Formula, Space group, Functional, Lattice parameter a [angstrom], Density ρ [g/cm3], Average nearest-neighbor distance ⟨dNN⟩ [angstrom], Minimum nearest-neighbour distance [angstrom], lab value
Heusler LiAg2Sn, Fm-3m, PBEsol, 6.529, 8.149, 2.827, 2.827, "a = 6.592 Å (293 K, diffraction)"